formula & symmetry & case & functional & remark & enthalpy of formation [eV per atom] & observed \\
\hline
PbCdSeTe & #160 & - & SevenNet-0 (machine-learned potential) & - & -0.46 & - \\
spinel magnesium indate & #227 & - & r2SCAN & doubtful: it includes the strain energy of another functional's geometry & -2.12 & - \\
SnSi$_{6}$C$_{7}$ & #160 & - & r2SCAN & doubtful: it includes the strain energy of another functional's geometry & -0.11 & - \\
CaMg & #166 & - & PET-OMat-S (machine-learned potential) & - & 0.05 & - \\
LiCaMg3B3N6 & R-3m & - & r2SCAN & - & -1.05 & - \\
SnSi$_{2}$GeO$_{8}$ & #5 & - & MACE-MPA-0 (machine-learned potential) & - & -2.30 & - \\
Hf$_{4}$ZrTi$_{2}$IrSi$_{8}$ & #6 & - & optB88-vdW & doubtful: it includes the strain energy of another functional's geometry & -0.64 & - \\
WMoSi$_{4}$ & #12 & - & revPBE & doubtful: it includes the strain energy of another functional's geometry & -0.37 & - \\
Au2PTe3I2 & Pm & - & PET-OMAD-S (machine-learned potential) & - & -0.09 & - \\
diantimony trisulfide & #62 & - & PET-OMAD-S+D3(BJ) (machine-learned potential) & - & -0.42 & formation enthalpy -36 kcal/mol (298 K) \\
KTl2Bi & Fm-3m & - & revPBE & doubtful: it includes the strain energy of another functional's geometry & -0.19 & - \\
NbSnS$_{4}$ & #10 & nanosheet, 1-layer slab & PBE+D3(BJ) & - & -0.66 & - \\
La$_{3}$NbO$_{7}$ & #63 & - & MACE-MPA-0 (machine-learned potential) & - & -3.45 & - \\
Hf$_{4}$Sc$_{2}$FeSb$_{2}$ & #38 & - & PBEsol & - & -0.47 & - \\
In$_{3}$AlGa$_{2}$P$_{3}$As$_{3}$ & #8 & - & r2SCAN+D3(BJ) & doubtful: it includes the strain energy of another functional's geometry & -0.39 & - \\
platinum digermanide & #58 & - & PBE & - & -0.33 & - \\
TlAgAl2F8 & I4/mmm & - & PBEsol & - & -2.77 & - \\
In$_{4}$Te$_{2}$SeS & - & nanosheet & PBE & - & -0.42 & - \\
SnPb2S3 & I4/mmm & - & r2SCAN & doubtful: it includes the strain energy of another functional's geometry & -0.60 & - \\
LaAlGe & I41md & - & r2SCAN & doubtful: it includes the strain energy of another functional's geometry & -0.79 & - \\
HfZrGeSiO$_{8}$ & #82 & - & r2SCAN+rVV10 & - & -3.16 & - \\
Fe$_{2}$Pt$_{3}$PdNi$_{2}$ & #65 & - & PBE & - & -0.18 & - \\
GeSb2STe3 & R3m & - & LDA & - & -0.15 & - \\
NbSSe & #186 & - & PET-OMAD-S (machine-learned potential) & doubtful: it includes the strain energy of another functional's geometry & -1.00 & - \\
NaLiCa$_{6}$N$_{2}$ & #187 & - & PET-OMAD-S (machine-learned potential) & - & -0.50 & - \\
Ti$_{5}$C$_{2}$N$_{3}$ & #12 & - & PET-MAD-S 1.6 (machine-learned potential) & - & -1.65 & - \\
Ga2AlNAs2 & Imm2 & - & optB88-vdW & doubtful: it includes the strain energy of another functional's geometry & -0.41 & - \\
HfS$_2$TaTe$_2$ & P2/m, monoclinic & freestanding sheet, 1 monolayer & LDA & doubtful: it includes the strain energy of another functional's geometry & -0.93 & - \\
TiMo$_{2}$Co$_{2}$Si$_{3}$ & #63 & - & RPBE & doubtful: it includes the strain energy of another functional's geometry & -0.53 & - \\
PtSeTe & #156 & - & PBE & doubtful: it includes the strain energy of another functional's geometry & -0.36 & - \\
PtPdSi2 & Pmn21 & - & PET-MAD-S 1.6 (machine-learned potential) & - & -0.62 & - \\
fluorite-type platinum dialuminide & #225 & - & r2SCAN & doubtful: it includes the strain energy of another functional's geometry & -0.95 & formation enthalpy -252 kJ/mol (quoted from the de Boer and Pretorius compilations) \\